{"formula": "InAlO₃", "sg": "C2/m", "xc": "HSE06 hybrid DFT", "calculated band gap [eV]": 3.86}
{"formula": "GeSiC2", "sg": "P-6m2", "xc": "GGA-PBE", "calculated band gap [eV]": 1.43}
{"formula": "WO₂", "case": "two-dimensional (2D) nanosheet", "xc": "HSE06 hybrid DFT", "calculated band gap [eV]": 2.12}
{"formula": "Zr₂TiNiSi₄", "sg": "Pm", "case": "uniaxially strained by -1% along [010]", "xc": "GGA-PBE", "calculated band gap [eV]": 0.00}
{"formula": "W2MoReS8", "sg": "P3m1", "case": "+1.2% uniaxial strain along [11-20]", "xc": "PBE+D3(BJ)", "calculated band gap [eV]": 0.00}
{"formula": "CsLiCdF₄", "sg": "P4/mmm", "case": "lattice fixed to that of CsLiCoF₄", "xc": "GGA-PBE", "calculated band gap [eV]": 3.24}
{"formula": "ordered Ge₀.₄Si₀.₆", "sg": "C2/m", "case": "+2.4% (001) biaxial strain", "xc": "GGA-PBEsol", "remark": "doubtful: the gap is so narrow that the bands may be crossed or inverted", "calculated band gap [eV]": 0.10}
{"formula": "SnSSe", "sg": "P3m1", "case": "ε = +2.4% along [1-100], all other strain components zero", "measured": "SnSSe (alloy, P-3m1): band gap 1.59 eV (nanostructure, diffuse reflectance)", "xc": "PBE0@PBE", "calculated band gap [eV]": 1.86}
{"formula": "Mg2SSe", "sg": "Cm", "xc": "vdW-DF-C09", "calculated band gap [eV]": 2.84}
{"formula": "In2PAs", "sg": "P-4m2", "xc": "HSE06 hybrid DFT", "calculated band gap [eV]": 0.73}
{"formula": "CoCu", "sg": "Fd-3m", "xc": "WC", "calculated band gap [eV]": 0.00}
{"formula": "Ga₃P₂As", "sg": "P3m1", "xc": "HSE06 hybrid DFT", "calculated band gap [eV]": 2.08}
{"formula": "BN", "sg": "Fmm2", "measured": "BN (h-BN, P63/mmc): band gap 5.97 eV (approximate)", "xc": "vdW-DF-cx", "calculated band gap [eV]": 3.05}
{"formula": "rock-salt KI", "measured": "band gap 6.3 eV", "xc": "HSE06@PBE", "calculated band gap [eV]": 4.91}
{"formula": "Cd₂Bi₂S₄IBr", "sg": "Cm", "case": "+3.6% (001) biaxial strain", "xc": "r2SCAN meta-GGA", "calculated band gap [eV]": 1.94}
{"formula": "nitratine (NaNO₃)", "sg": "R-3c", "case": "external pressure of 6 GPa", "xc": "DFT-LDA", "calculated band gap [eV]": 3.10}
{"formula": "SrLaGaO₄", "sg": "I4mm", "case": "+0.5% (110) biaxial strain", "xc": "WC", "calculated band gap [eV]": 3.29}
{"formula": "Y₂AlBN₄", "sg": "Cm", "case": "external pressure of 5 GPa", "xc": "GLLB-SC", "calculated band gap [eV]": 3.63}
{"formula": "AgYF₂I₂", "sg": "R3m", "case": "lattice fixed to that of NaYF₂I₂", "xc": "r2SCAN+rVV10+SOC", "calculated band gap [eV]": 0.67}
{"formula": "bayerite H3AlO3", "sg": "P21/c", "case": "-3% biaxial strain in the (100) plane, other dimensions held", "xc": "PBE0@PBE", "calculated band gap [eV]": 8.54}
{"formula": "MoSSe", "sg": "P-6m2", "case": "+0.75% (0001) biaxial strain", "measured": "MoSSe (P3m1): optical gap 1.68 eV (film, 1 layer, photoluminescence)", "xc": "B3LYP", "calculated band gap [eV]": 1.40}
{"formula": "MnPtCoPd", "sg": "P4mm", "case": "lattice fixed to that of MnFeCoPd", "xc": "GGA-PBEsol", "calculated band gap [eV]": 0.00}
{"formula": "Cu₃Mg₂CdSb₄", "sg": "P-42m", "case": "external pressure of 4 GPa", "xc": "GGA-PBEsol", "calculated band gap [eV]": 0.00}
{"formula": "NaLiSb₂Se₄", "sg": "Pmm2", "case": "uniaxially strained by -1% along [001]", "xc": "HSE06 hybrid DFT", "calculated band gap [eV]": 0.46}
{"formula": "CdGa₂O₄", "sg": "R3m", "case": "[1-100], [0001] shear strain component = +4.5%", "measured": "unstrained CdGa2O4 (Fd-3m): band gap 3.5 eV (powder, diffuse reflectance)", "xc": "WC", "calculated band gap [eV]": 1.38}
{"formula": "In2Ga4AlSb7", "sg": "Imm2", "xc": "GGA-PBEsol", "calculated band gap [eV]": 0.00}
{"formula": "BiIn3Se3Te3", "case": "sheet", "xc": "GGA-PBEsol", "remark": "doubtful: the gap is so narrow that the bands may be crossed or inverted", "calculated band gap [eV]": 0.11}
{"formula": "H2TeO4", "sg": "P212121", "case": "-0.75% biaxial strain in the (001) plane", "xc": "rev-vdW-DF2", "calculated band gap [eV]": 1.52}
{"formula": "tetragonal ZrO₂", "case": "uniaxially strained by -2.25% along [110]", "measured": "unstrained ZrO2 (tetragonal, P42/nmc): band gap 5.8 eV", "xc": "GW (G0W0 from PBE)", "calculated band gap [eV]": 5.55}
{"formula": "Co2PtNiSi4", "sg": "Pm", "case": "+2% biaxial strain in the (010) plane, other dimensions held", "xc": "GGA-PBE", "calculated band gap [eV]": 0.00}
{"formula": "PbSrTiZrO₆", "sg": "F-43m", "case": "lattice fixed to that of BaSrTiZrO₆", "xc": "GGA-PBEsol", "calculated band gap [eV]": 2.44}
{"formula": "ZrMoSe₄", "sg": "P-6m2", "case": "lattice fixed to that of ZrMoS₄", "xc": "rev-vdW-DF2", "calculated band gap [eV]": 0.00}